Computed values

- AgTi₂ in I4/mmm: DFT-r2SCAN V/N 17.1 Å³ per atom
- Bi₂CoHf₃Zr₃ in P6̄2m: AM05 V/N 21.0 Å³ per atom
- HfSe₆Sn₂ in R3̄, biaxial ε∥ = -2%, (0001) plane: HSE06+D3 V/N 26.0 Å³ per atom
- Pb2CdSnTe4 in I4/mmm: DFT-PBEsol V/N 31.3 Å³ per atom
- AuIr₃ in R3̄m: PET-OMat-S (machine-learned potential) V/N 15.3 Å³ per atom
- Co₂PdSe₄ in P1̄, P1̄-type ordering: MACE-MPA-0 (machine-learned potential) V/N 18.0 Å³ per atom
- AlCu₄GaO₇ in P6₃/mmc: DFT-r2SCAN V/N 10.7 Å³ per atom
- Mo₂NiSi₄Ti in Pm: DFT-r2SCAN (remark: doubtful: it relaxed to a cell whose proportions differ from the given one's by over 8%) V/N 13.6 Å³ per atom
- Cs₃O₄RbRh in Cm: DFT-HSE06 V/N 24.4 Å³ per atom
- Mo₂PtSe₂Te₄ in P6̄m2: rev-vdW-DF2 V/N 24.9 Å³ per atom
- AlBr₅Cd in Immm: DFT-HSE06 V/N 30.5 Å³ per atom
- Cu2CdSnS3Se in Cc: DFT-r2SCAN V/N 22.2 Å³ per atom
- Ge₄SeTe₃ in Pm, +0.8% uniaxial strain parallel to [100]: DFT (LDA) V/N 24.6 Å³ per atom
- rock-salt ZnO in Fm-3m: DFT-PBEsol V/N 9.7 Å³ per atom [expt.: ZnO (P63mc): volume = 11.90 Å³/atom (298 K, diffraction)]
- L12 AuCu₃: MS2 V/N 12.6 Å³ per atom [expt.: volume = 13.08 Å³/atom (diffraction)]
- LaLuP₂ in P4/mmm, P2/m configuration, 67% heteroatomic pairs: MACE-MPA-0 (machine-learned potential) V/N 24.5 Å³ per atom